With LAK, we obtain for A15 Nb3Ge (space group Pm-3n) a heat of formation of -0.34 eV atom⁻¹.

In the lab, Mg3Al2Si3O12 (Ia-3d) shows a volume of 9.40 Å³/atom (298 K, diffraction). Calculations on pyrope (Mg₃Al₂Si₃O₁₂) with PBEsol yield a volume of 9.4 Å³/atom.

Calculations on TlCuSe2 (space group I-42d) with BLYP yield a calculated band-gap energy of 0.00 eV.

With revPBE, we obtain for rhombohedral KIO₃ (space group R3m) (remark: it relaxed far from the starting structure) a length of lattice vector a of 6.458 Å and a length of lattice vector c of 8.968 Å.